Calculated properties

Formula; Space group; Method; Remark; net magnetic moment μ [μ_B/atom]; experimental value
elemental manganese; #229; r2SCAN; -; 0.00; -
Mg2Zn; #225; r2SCAN; -; 0.00; -
ZrInSn; #63; r2SCAN; -; 0.00; -
Ca5Ni9P7; #174; r2SCAN; -; 0.00; -
Pb4GeTe5; R-3m; optB86b-vdW; -; 0.00; -
Hf7TcO16; Fm-3m; r²SCAN0; the magnetic order is undecided; 0.04; -
double perovskite Sr2InTaO6; -; HSE06; -; 0.00; -
CsSbTeO6; #74; HSE06; -; 0.00; -
Sc17IrMo3O36; #1; r2SCAN; -; 0.04; -
Nb3AuZn; P213; r2SCAN; -; 0.00; -
La12Ni6Pb; #204; r2SCAN; -; 0.00; -
TlBa7W8O32; #82; B3LYP; the magnetic order is undecided; 0.02; -
BaAg3Sb2; #12; r²SCAN+rVV10; -; 0.00; -
Pd5HgSb; #123; r²SCAN+rVV10; -; 0.00; -
HfTiW4; #216; r2SCAN; -; 0.00; -
NaU3O8; P-62m; r2SCAN; -; 0.00; -
Mg2CdZnSe4; #121; r2SCAN; -; 0.00; -
Sc5Ge4; #62; r²SCAN+rVV10; -; 0.00; -
C3A; #139; r²SCAN+rVV10; -; 0.00; -
ZrMnP; #62; r2SCAN; the magnetic order is undecided; 0.70; saturation moment per atom = 0.6 μB (orthorhombic TiNiSi-type, 2 K, magnetometry)
Tb4Zn5Ge6; #36; r2SCAN; 4f moments left out; 0.00; -
Ca8Ge7MoO24; P-1; r²SCANh; the magnetic order is undecided; 0.05; -
PbTiO4; #109; r²SCAN+rVV10; -; 0.00; -
CuInSiS4; #82; r²SCANh; -; 0.00; -